Calculated properties

Ni2CoTa3Si3 (space group P3m1, trigonal) was studied in PBEsol, where its volume equals 15 Å³/atom.

cubic quadruple perovskite Mn7LaO12 (6 GPa) was studied in r²SCAN, where its net moment equals 1.4 μB/atom. Experiment gives Mn7LaO12 (C2/m) a net moment of 0.2 μB/atom (a remanent moment, at a low temperature, by magnetisation measurements, on a polycrystal).